Simulation summary

With DFT (r2SCAN), we obtain for Co2 Nb1 Sb2 Y1 in P-4m2 a ρ of 7.94 g/cm^3, an E_hull (compound itself excluded from the hull) of 82 meV atom⁻¹ and a cohesive energy E_c of 4.75 eV/atom.
Calculations on Ti2Nb3Co4CuGe5 in R3m with DFT (r2SCAN) yield a bulk modulus K of 175 GPa.
Calculations on the Ge1 O6 Sr2 Ti1 (211) surface in Fm-3m with DFT (r2SCAN) yield an E_vac − E_VBM of 6.48 eV.
Calculations on Ge1 Mg4 Ni1 in Cmce with DFT (r2SCAN) yield a bulk modulus K of 61 GPa.
Calculations on beryllium silicon nitride in P-4m2 (temperature: 300) with hybrid DFT (HSE06) yield a lattice thermal conductivity along the most conductive direction at 300 K from the Boltzmann transport equation with HSE06 of 335.15 W/(m K), an average isotopically pure lattice thermal conductivity at 300 K (BTE, HSE06) of 307.71 W/(m K), a τ_4ph⁻¹/τ_tot⁻¹ for heat-carrying phonons at T = 300 K (HSE06, Boltzmann equation) of 2.0 %, a phonon mean free path at 50% cumulative lattice thermal conductivity at 300 K (BTE, HSE06) of 166.7 nm, a lattice thermal conductivity along the a axis at 300 K from the Boltzmann transport equation with HSE06 of 335.15 W/(m K) and a κ_ph,b (300 K, HSE06 BTE) of 335.15 W/(m K).
Calculations on the Ir1 O6 Sr2 Y1 (11-3) surface in P21/c with DFT (r2SCAN) (remark: perhaps lowered by a distortion) yield an E_surf of 1.32 J m⁻².
Calculations on Ti4B4CO in R3m with DFT (r2SCAN) yield a minimum over directions of the r2SCAN phonon-limited resistivity ρ at 300 K of 14.65 μΩ cm, a resistivity ratio of the least conductive to the most conductive direction at the r2SCAN level of 2.69, a phonon-limited electrical resistivity at 77 K from the Ziman formula of 0.76 μΩ cm, a temperature coefficient of the phonon-limited resistivity at 300 K in r2SCAN of 0.483 % per K, a r2SCAN Drude scattering time τ at 300 K of 20.8 fs and a plasma energy ħω_p (r2SCAN) of 3.57 eV.
Calculations on Dy2O3 in P-3m1 with hybrid DFT (HSE06) (remark: 4f levels left out) yield a calculated electronic band gap of 5.75 eV. As measured, Dy2O3 (Ia-3) has a band gap of 4.9 eV (optical edge).
With DFT (r2SCAN), we obtain for MgBe4Se5 in I-4 a shear modulus of elasticity of 43 GPa and a Young's modulus of 107 GPa.
With DFT (r2SCAN), we obtain for the B1 Rh6 Sc2 (100) surface in Fm-3m an E_surf of 2.40 J m⁻².
Calculations on RuSi in Pnma with DFT (r2SCAN) yield a volume of 13.4 Å3/atom.
Calculations on zinc-blende indium nitride with r²SCAN, with independent particles yield a k (film, λ = 193 nm) of 1.28 and a real part of the film's complex refractive index at 193 nm of 2.06.